Simulation summary

1. tetragonal Zr3O4S2 (space group #139): DFT-PBE bulk modulus K 185 GPa
2. orthorhombic ZrI2Cl (space group #59), gap: HSE06, wavelength: 589, thickness: 500: an independent-particle absorption spectrum (r²SCAN+rVV10, shifted to HSE06's gap) calculated absorption onset relative to the band gap 0.36 eV, theoretical maximum solar cell efficiency for a film 500 nm thick 19.0 %, birefringence at 589 nm 1.336
3. KSb2 (space group C2/m): HSEsol net magnetic moment μ 0.0 Bohr magnetons per atom
4. monoclinic Fe3Sb2S4 (space group #14): DFT-PBE bulk modulus K 112 GPa
5. NaGeH3 (space group R3m): DFT-r2SCAN enthalpy of formation 0.0 eV atom⁻¹
6. B2 ZrRu (space group Pm-3m): DFT-r2SCAN volume per atom 17 A^3/atom [experimental value: volume = 17.16 Å³/atom (diffraction)]
7. tetragonal Cs2NiO2 (space group #139): DFT-r2SCAN volume per atom 26 A^3/atom
8. rhombohedral MgTi4N2 (space group #160): DFT-r2SCAN volume per atom 14 A^3/atom